- Mo2Re (space group Fmmm), +1% biaxial strain in the (001) plane: DFT (PBEsol) V/N 15.2 Å³/atom
- SrGe2Si2 (space group P-3m1, trigonal): DFT (r2SCAN) V/N 22.9 Å³/atom
- Ge2SSe (space group Pmc2_1, orthorhombic): rev-vdW-DF2 V/N 22.2 Å³/atom
- In2GaAlN4 (space group I-4, tetragonal): DFT (PBE) V/N 13.4 Å³/atom
- Ta2WMoSe8 (space group P3m1, trigonal), +1.5% biaxial strain in the (0001) plane: PBE+D3(BJ) V/N 21.1 Å³/atom
- OsRh3B8 (space group Amm2, orthorhombic): SevenNet-l3i5 (machine-learned potential) V/N 9.3 Å³/atom
- Be2TaVC2 (space group P-6m2, hexagonal), -0.75% biaxial strain in the (10-10) plane: DFT (PBE) V/N 8.6 Å³/atom
- dhcp Al (space group P6_3/mmc, hexagonal), at 1.5 GPa: rSCAN V/N 15.8 Å³/atom; vs lab value: Al (Fm-3m) at ambient pressure: volume = 16.60 Å³/atom (diffraction)
- Ni3Al4 (space group C2/m, monoclinic): EAM (force field) V/N 13.9 Å³/atom
- K6TaNbSe8 (space group R3, rhombohedral): PET-MAD-S 1.6 (machine-learned potential) V/N 32.6 Å³/atom
- NbTi2W3N6 (space group P3m1, trigonal), at 5 GPa: DFT (PBEsol) V/N 9.8 Å³/atom
- Si3Ge2 (space group R-3m, rhombohedral): rVV10 V/N 17.9 Å³/atom
- MgCoO2 (space group Pmn2_1, orthorhombic): rigid-ion Morse (force field) (remark: not the ground state) V/N 12.0 Å³/atom
- NbSbI (space group P-6m2, hexagonal): rev-vdW-DF2 V/N 25.5 Å³/atom
- CrN (space group I4/mmm, tetragonal), +1% biaxial strain in the (001) plane: DFT (PBEsol) V/N 8.6 Å³/atom; vs lab value: unstrained CrN (Fm-3m): volume = 8.92 Å³/atom (diffraction)
- anatase TiO2: DFT (PBEsol) V/N 11.3 Å³/atom; vs lab value: volume = 11.17 Å³/atom (diffraction)
- Mo4Re (space group C2/m, monoclinic), +0.5% biaxial strain in the (001) plane: DFT (PBEsol) V/N 15.3 Å³/atom
- CoNiSi2 (space group Pmn2_1, orthorhombic): MACE-MPA-0 (machine-learned potential) V/N 11.8 Å³/atom
- ZrTiO4 (space group P4/nbm, tetragonal): DFT (PBE) V/N 10.8 Å³/atom
- Ba2ZrPbO6 (space group I4/m, tetragonal): optB88-vdW V/N 15.8 Å³/atom
- InAuO (space group P4/mmm, tetragonal): r2SCAN+rVV10 (remark: doubtful: it relaxed to a cell whose proportions differ from the given one's by over 8%) V/N 17.4 Å³/atom
- Co3Pt3Ni2 (space group Pmm2, orthorhombic): EAM (force field) V/N 12.2 Å³/atom
- fcc Co, at 10 GPa: PET-OMat-S (machine-learned potential) V/N 9.8 Å³/atom; vs lab value: Co (Fm-3m) at ambient pressure: volume = 11.13 Å³/atom (291 K, diffraction)
- GdCuPb (space group P63/mmc): PET-OMat-S (machine-learned potential) V/N 23.3 Å³/atom